Calculated properties

## Zn2SeTe [R3m]
r2SCAN meta-GGA results
average volume per atom: 26 A^3/atom

## Mo5W3N8 [P-6m2], +1.5% [0001] uniaxial strain
r2SCAN meta-GGA results
average volume per atom: 10 A^3/atom

## GeRuSe4 [Cmmm], under 0.5 GPa pressure
DFT (PBE) results
average volume per atom: 22 A^3/atom

## ZnMgSe2 [Cm]
DFT (PBE) results
average volume per atom: 26 A^3/atom

## SnPbSTe [C2/m], +0.5% [010] uniaxial strain
PET-MAD-S 1.6 (machine-learned potential) results
average volume per atom: 30 A^3/atom

## FePbF4 [I4/mcm]
PBE+U results
average volume per atom: 16 A^3/atom

## Al4PAs3 [Cm], biaxial ε∥ = -0.75%, (001) plane
DFT (PBEsol) results
average volume per atom: 22 A^3/atom

## cubic perovskite HfCaO3
rSCAN results
average volume per atom: 14 A^3/atom

## Zn3MgO4 [R3m]
DFT (PBE) results
average volume per atom: 12 A^3/atom

## Ir3LaSi2 [P6/mmm], biaxial ε∥ = -3%, (0001) plane
DFT (PBE) results
average volume per atom: 16 A^3/atom

## Ge5Si3 [P3m1], -0.5% [11-20] uniaxial strain
DFT (PBE) results
average volume per atom: 22 A^3/atom

## Pb2Mg2TeSe3 [R3m]
DFT (PBE) results
average volume per atom: 36 A^3/atom

## cubic GaP
r2SCAN meta-GGA results
average volume per atom: 20 A^3/atom
lab value: volume 20.24 Å³/atom (diffraction)

## In2AgLiTe4 [I-4]
DFT (PBE) results
average volume per atom: 34 A^3/atom

## Ga3AlLi4O8 [P1], biaxial ε∥ = -1.2%, (001) plane
DFT (PBEsol) results
average volume per atom: 10 A^3/atom

## SiO2 [Fd-3m]
DFT (PBEsol) results
average volume per atom: 17 A^3/atom
lab value: volume 15.04 Å³/atom (diffraction)

## HgPbS2 [P3m1]
r2SCAN meta-GGA results
average volume per atom: 31 A^3/atom

## TiSiC2 [P3m1]
MACE-MPA-0 (machine-learned potential) results
average volume per atom: 12 A^3/atom

## Y2GaN3 [P3m1]
CHGNet 0.3.0+D3(BJ) (machine-learned potential) results
average volume per atom: 16 A^3/atom

## Sn [Pm-3m]
PET-OMat-S (machine-learned potential) results
average volume per atom: 29 A^3/atom
lab value: Sn (I41/amd): volume 27.06 Å³/atom (298 K, diffraction)

## AlIn4BN6 [P3m1]
CHGNet 0.3.0 (machine-learned potential) results
average volume per atom: 13 A^3/atom

## LaB2O4Cl [P-1], under 12 GPa pressure
DFT (PBEsol) results
average volume per atom: 12 A^3/atom
lab value: LaB2O4Cl (P-1) at ambient pressure: volume 13.53 Å³/atom (diffraction)

## zinc-blende AlAs [F-43m], +2.4% uniaxial strain along [001]
GFN1-xTB (tight binding) results
average volume per atom: 22 A^3/atom
lab value: unstrained AlAs (F-43m): volume 22.67 Å³/atom (diffraction)

## Al2Ru [I4/mmm], under 15 GPa pressure
DFT-LDA results
average volume per atom: 13 A^3/atom

## Ta2LiNaO6 [Amm2]
DFT (PBE) results
average volume per atom: 13 A^3/atom

## AlInN2 [P3m1], biaxial ε∥ = +1%, (0001) plane
r2SCAN+D3(BJ) results
average volume per atom: 13 A^3/atom

## Ni2MgP [Pnma]
PET-MAD-S 1.6 (machine-learned potential) results
average volume per atom: 13 A^3/atom

## delta′-NbN, +2% [0001] uniaxial strain
DFT (PBEsol) results
average volume per atom: 11 A^3/atom
lab value: unstrained NbN (P63/mmc): volume 10.55 Å³/atom (diffraction)

## cubic TiPbO3
DFT (PBEsol) results
average volume per atom: 12 A^3/atom
lab value: TiPbO3 (P4mm): volume 12.67 Å³/atom (158 K, diffraction)

## Mn2AgLiO4 [P2/m], nonmagnetic calculation
DFT (PBE) results
average volume per atom: 11 A^3/atom

## Mg2ZnN2 [P-3m1]
PET-OMat-S (machine-learned potential) results
average volume per atom: 12 A^3/atom

## SnGeC14 [P-4m2]
DFT-LDA results
average volume per atom: 7 A^3/atom